DFT results

According to PBEsol ΔSCF, scaled to measurement, Ba₃Zn₂(BO₃)₃F (Pnma) (remark: in a strongly distorted host) has an est. first 4f-to-5d transition energy of Ce(III) in absorption of 3.67 eV.

At the r²SCAN level, the GdTi₄C₂O₄(130) surface (Cmc2₁) shows a work function of 2.45 eV.

According to r²SCAN, intermetallic Sc₅AgIn₂ (Cmmm) has a bulk modulus of 71 GPa.

At the RPBE level, the intermetallic KAg₂Au₃(101̄0) surface (P6/mmm) (remark: relaxed again to a volume 8% larger than its try's) shows a RPBE-calculated adsorption energy E_ads for CO of -0.49 eV.

According to HSE, Bi2Se2S (Pnma) has a calculated smallest direct gap of 1.68 eV.

At the r²SCAN level, LiNb6In2B3Bi2 (P-3m1) shows a bulk modulus of 109 GPa.

At the r²SCAN level, NH₄Cu₂Mg₂Br₇ (Pc) shows a formation energy from the elements of -0.91 eV/atom.

At the HSE level, BaY₂F₈ (BYF) (C2/m) shows a calculated E_gap of 9.54 eV.

At the r²SCAN level, intermetallic TiGaAl₂ (I4/mmm) shows a magnetic moment of 0.00 μB per atom.

According to r²SCAN, Ti5TaAlSnO (Pmn21) has a volume per atom of 15.7 Å³ per atom.

At the r2SCAN+U+rVV10 level, Cr9Si2O15(CH3)2(BO3) (P-1) shows a ρ_calc of 3.23 g cm⁻³ and an energy above the convex hull of competing phases of 55 meV atom⁻¹.

According to r²SCAN, Hf₂PdN (hafnium palladium nitride) (P4/nmm) has a formation energy from the elements of -1.25 eV/atom.